DFT results

Task: estimate the DFT-HSE06 result for triclinic ordered Sn₀.₅Si₀.₅C₂ (#1) (remark: doubtful: the cells may differ in a second way, such as a distortion that only some of them made, so their differences needn't come from the stated change).
Answer: density of states within about 0.4 eV of the Fermi level 0.127 states/eV per atom

Task: estimate the optB88-vdW result for tetragonal Li₂ZnBr₄ (#82).
Answer: volume 26.7 Å³/atom
As measured, Li2ZnBr4 (Pnma) has a volume of 24.79 Å³/atom (diffraction).

Task: estimate the DFT-HSE06 result for tetragonal Sr₂ZnGa₃Al₄ (#115) (on the lattice of La2ZnGa3Al4).
Answer: density of states within about 0.2 eV of the Fermi level 0.157 states/eV per atom

Q: What does DFT (LDA) give for tetragonal ordered In₀.₅Ga₁.₅PBi (#115)?
A: The density of states within about 0.2 eV of the Fermi level is 0.137 states/eV per atom.

Task: estimate the DFT-PBEsol result for cubic RuPtGaGe (#216).
Answer: lowest optical phonon at the zone centre (negative if imaginary) 122.0 cm⁻¹

Task: estimate the DFT-r2SCAN result for V4WC4 (I4/m) (remark: without LO-TO splitting).
Answer: highest zone-center phonon frequency 732 cm-1

Task: estimate the r²SCAN+SOC result for CdY2ScC (P4/mmm).
Answer: volume 22.2 Å³/atom

Task: estimate the DFT-PBEsol result for tetragonal RbLiSe (#129) (on the lattice of KLiSe).
Answer: shear modulus (Hill average) 16.00 GPa, Young's modulus (Hill average) 41.69 GPa, elastic constant C11 61.49 GPa, elastic constant C12 18.03 GPa and elastic constant C13 25.81 GPa

Q: What does SevenNet-0 (machine-learned potential) give for orthorhombic InAl₂P₃ (#44) (+2.4% biaxial strain in the (001) plane, other dimensions held)?
A: The energy relative to the unstrained cell is 13.44 meV/atom and the mean in-plane stress, positive in tension is 3.791 GPa.

Task: estimate the r²SCAN+D3(BJ)-ATM result for cubic CaIn₂S₄ (#227) (remark: doubtful: it includes the strain energy of another functional's geometry).
Answer: formation energy -1.26 eV/atom

Q: What does DFT-PBEsol give for hexagonal HfPd₂Al (#194)?
A: The elastic constant C33 is 279.6 GPa, the elastic constant C44 is 49.46 GPa, the Poisson's ratio (Hill average) is 0.341, the longitudinal speed of sound in a polycrystal is 4.870 km/s, the transverse speed of sound in a polycrystal is 2.393 km/s and the elastic Debye temperature is 313.9 K.
In the lab, HfPd2Al (Fm-3m) shows a Debye temperature of 182 K (polycrystal, calorimetric, T³ term of the low-temperature heat capacity).

Q: What does PBE0-1/3 give for triclinic GeB₂ZrS₃O₃ (#1)?
A: The calculated band gap is 4.36 eV.